Q: What does HSE06 give for the (011) surface plane of BaO3 [Aea2] (terminated by half a plane of O over 2 O, from the bulk band edges)?
A: The electron affinity is 0.4 eV.

Task: estimate the HSE06 result for the (110) surface of zinc-blende ZnS [F-43m] (ending in ZnS over ZnS, from the bulk band edges).
Answer: electron affinity 3.4 eV
In experiments on the (110) surface of ZnS (F-43m), the electron affinity is 3.8 eV ((110) face, photoemission ionisation energy minus band gap).

Task: estimate the HSE06 result for the (001) surface plane of C26H36Cd2N2S6 [P-1] (terminated by S (out of CS) over H, CdH2 (out of CdCH6), C, 2 C, C, HS, 2 C, 2 C, HS, H, C, 2 C, C, CdCH6, H, CS and CNH2, from the bulk band edges).
Answer: electron affinity 1.9 eV

Task: estimate the r2SCAN result for the (100) surface of Pd3PtS4 [P42/m] (ending in half a plane of Pd over Pd and 2 S, from the bulk band edges).
Answer: electron affinity 5.2 eV

Task: estimate the r2SCAN result for the (40-1) surface plane of NiCr2Se4 [C2/m] (terminated by Se over Cr, Se and Ni, from the bulk band edges).
Answer: electron affinity 5.4 eV

Q: What does r2SCAN+U give for the (001) surface of Sr2Co(BO3)2 [C2/m] (ending in Sr over 2 O, from the bulk band edges)?
A: The electron affinity is 0.5 eV.

Task: estimate the HSE06 result for the (20-3) surface plane of RbNaLi6Si2O8 [C2/m] (terminated by Li (out of Li2Si) over Rb0.5O2 (out of RbNaLi2O6), O, LiSi (out of Li2Si), Li (out of Li2Si), Rb0.5NaLi2O4 (out of RbNaLi2O6), O, LiSi (out of Li2Si) and Li2Si, from the bulk band edges).
Answer: electron affinity -0.8 eV

Q: What does r2SCAN give for the (20-1) surface of Sr2RhF8 [C2/m] (ending in F over F and Sr, from the bulk band edges)?
A: The electron affinity is 7.7 eV.

Q: What does r2SCAN+U give for the (110) surface of CsMnF4 [P4/n] (ending in F over F and CsMn, from the bulk band edges)?
A: The electron affinity is 4.4 eV.

Task: estimate the r2SCAN result for the (001) surface of Zn2SnSiP4 [I-4] (ending in half a plane of P over ZnSn, from the bulk band edges).
Answer: electron affinity 4.0 eV

Task: estimate the HSE06 result for the (110) surface plane of AgZnPS4 [Pna21] (terminated by S over AgS, from the bulk band edges).
Answer: electron affinity 3.8 eV

Task: estimate the r2SCAN+rVV10 result for the (001) surface plane of Mg2TeSe [I-42d] (terminated by half a plane of Mg over TeSe, from the bulk band edges).
Answer: electron affinity 3.6 eV

Task: estimate the HSE06 result for the (12-32) surface plane of Ba3LaInO6 [R-3c] (terminated by half a plane of La2O2 over O, Ba and 2 O, from the bulk band edges).
Answer: electron affinity 0.0 eV

Q: What does r2SCAN give for the (11-1) surface of Zn3Mn3O8 [C2/m] (ending in half a plane of Zn over 2 O, from the bulk band edges)?
A: The electron affinity is 4.4 eV.

Task: estimate the HSE06 result for the (10-14) surface of Ba4CaS5 [R-3m] (ending in half a plane of CaS over Ba, from the bulk band edges).
Answer: electron affinity 1.9 eV

Task: estimate the HSE06 result for the (010) surface plane of orthorhombic HgO (terminated by HgO over HgO, from the bulk band edges).
Answer: electron affinity 3.9 eV

Task: estimate the HSE06 result for the (0001) surface plane of Ca2Pt3O8 [R-3m] (terminated by Ca over 3 O, from the bulk band edges).
Answer: electron affinity 1.2 eV

Task: estimate the r2SCAN result for the (21-30) surface plane of 2H beta-CuSCN (terminated by CuSCN over CuSCN, from the bulk band edges).
Answer: electron affinity 2.7 eV

Q: What does HSE06 give for the (010) surface plane of BaMnFeF7 [P21/c] (terminated by F over F, from the bulk band edges)?
A: The electron affinity is 4.1 eV.

Task: estimate the HSE06 result for the (010) surface of Li3NbO4 [P2/c] (ending in Li over LiO2, from the bulk band edges).
Answer: electron affinity 1.9 eV

Q: What does HSE06 give for the (111) surface of Ba2MgMoO6 [Fm-3m] (ending in half a plane of Mg over BaO3, from the bulk band edges)?
A: The electron affinity is 1.4 eV.

Task: estimate the HSE06 result for the (110) surface plane of wurtz-stannite Ag2CdGeS4 (terminated by Cd over S, from the bulk band edges).
Answer: electron affinity 4.3 eV

Q: What does r2SCAN+rVV10 give for the (021) surface plane of CoC4N2H4Cl2 [Cmmm] (terminated by 2 H over C2Cl, from the bulk band edges)?
A: The electron affinity is 4.5 eV.

Task: estimate the r2SCAN+U result for the (01-12) surface plane of Sr3NiPtO6 [R-3c] (terminated by O over SrNi, from the bulk band edges).
Answer: electron affinity 2.1 eV